DFT results

Ca2LaGeN (space group P4/mmm), (101) surface by DFT-r2SCAN → surface energy 0.92 J m-2
CaGdPd2As2 (space group Pmn2_1), gap: HSE06 by Meep, on r²SCAN → best focus (BF) difference between two pitches on the photomask 6.0 nm, dense-line contrast of the mask 97.0 %
SrV3O8 (space group C2/c) by r²SCAN+U (remark: the magnetic order is undecided) → maximum local magnetic moment 0.77 μB, magnetization 0.07 T, magnetic energy difference ΔE = E_other − EFM (lowest-energy other order) 0.0 meV per magnetic atom
Li2BeI4 (space group Pnma) by DFT-HSE06 → computed Eg (direct) 5.05 eV, computed Eg^SOC 4.68 eV
FePtO4 (space group Cmmm) by Boltzmann equation in r²SCAN+U → off-diagonal share of the phonon thermal conductivity at 300 K in an r2SCAN+U BTE calculation 0.41 %, mean fractional phonon linewidth ⟨Γ/ω⟩ at T = 300 K from r²SCAN+U 0.8 %
LiAsF6·3H2O (space group P63mc), (30-31) surface by r²SCAN+rVV10 → surface energy 0.27 J m-2
ordered Mg0.25Hg0.75Te (space group P-43m) by DFT-r2SCAN → optical permittivity ε_opt 10.70
Mg2ZnAs2 (space group P3m1) by DD-r²SCANH with spin-orbit coupling → computed VBM–CBM gap 1.29 eV
Sr4SnN4 (space group P-1) by DFT-r2SCAN → ε∞ (r2SCAN) 5.97
ordered In0.5Al0.5Sb (space group P-4m2) by HSEsol → static k value 13.0
monoclinic HfO2 (space group P2_1/c), gap: HSE06, wavelength: 589, thickness: 500 by r²SCAN with independent particles and HSE06's gap, where absorption reaches 1 per μm (remark: by direct transitions alone, 0.09 eV above the indirect gap) → absorption onset (α = 1 μm⁻¹) 5.78 eV
α-GeSe by Boltzmann equation in r²SCAN+rVV10 → relative coherence contribution to the lattice thermal conductivity at 300 K (BTE, r2SCAN) 3.00 %, κL,max/κL,min (r2SCAN+vdW, 300 K) 6.38, lattice thermal conductivity along the least conductive direction at 300 K (BTE, r2SCAN) 1.41 W/mK, mode-averaged phonon linewidth normalized by frequency at 300 K in r2SCAN with van der Waals corrections 1.0 %, average lattice thermal conductivity at 300 K from the Boltzmann transport equation with r2SCAN 4.69 W/mK; vs experimental value: thermal conductivity = 2.5 W/(m K) (300 K)